Crystal; Space group; System; Method; Remark; Result; experiment
LaPt; #225; -; r²SCAN+SOC; -; "density of states within about 0.2 eV of the Fermi energy 0.521 states/eV per atom; average band velocity magnitude at EF 7.014 10⁵ m/s"; -
TiTaNi₂Si₂; #38; (010) facet, slab thickness = 5.9 Å; PBEsol; -; work function 4.60 eV; -
Fe₃Al₄; #12; -; r2SCAN; -; "density of states within about 0.4 eV of the Fermi energy 0.400 states/eV per atom; spin polarization near the Fermi level -29.37 %; maximum local spin moment 2.275 Bohr magnetons"; -
SrZnCl₄; #88; -; PBEsol; -; "cell length a 6.440 Å; lattice parameter c 14.26 Å; theoretical density 3.312 g/cm3; avg. NN distance rNN 2.387 Å; avg. distance from Sr to its 8 NNs 2.985 Å"; -
MgHf2S4; C2/m; (001) surface, 16.4 Å film; r2SCAN; -; density of states within about 0.2 eV of the Fermi energy 0.263 states/eV per atom; -
Hf₄NiPd₇Sn₄; #215; -; rev-vdW-DF2; -; density of states within about 0.4 eV of the Fermi energy 0.430 states/eV per atom; -
W4Ni9; R-3m; neutral Ni vacancy (6-fold site), 52-atom cell, Ni-rich; r²SCAN+rVV10; -; formation enthalpy 1.58 eV; -
In₂Ga₄Te₃S₃; #8; 2D slab, thickness of 2 layers; vdW-DF-cx; -; theoretical energy gap 1.08 eV; -
CaRhGeSi2; I4mm; (100) surface, 4.2 Å film; HSE06; doubtful; density of states within about 0.2 eV of the Fermi energy 0.305 states/eV per atom; -
TaW6; I4/mmm; (100) surface, 4.8 Å film; r2SCAN; -; γ_surf 4.24 J m⁻²; -
ZnTe; #136; -; bond-order (force field); -; average volume per atom 29.5 Å³/atom; ZnTe (F-43m): volume 28.22 Å³/atom (diffraction)
HfNb2VO8; Cmmm; P substituting for O (next to 1 Hf and 2 Nb), 1 in 16; HSE06; -; "M_tot per cell 5 Bohr magnetons; maximum local spin moment 1.948 Bohr magnetons"; -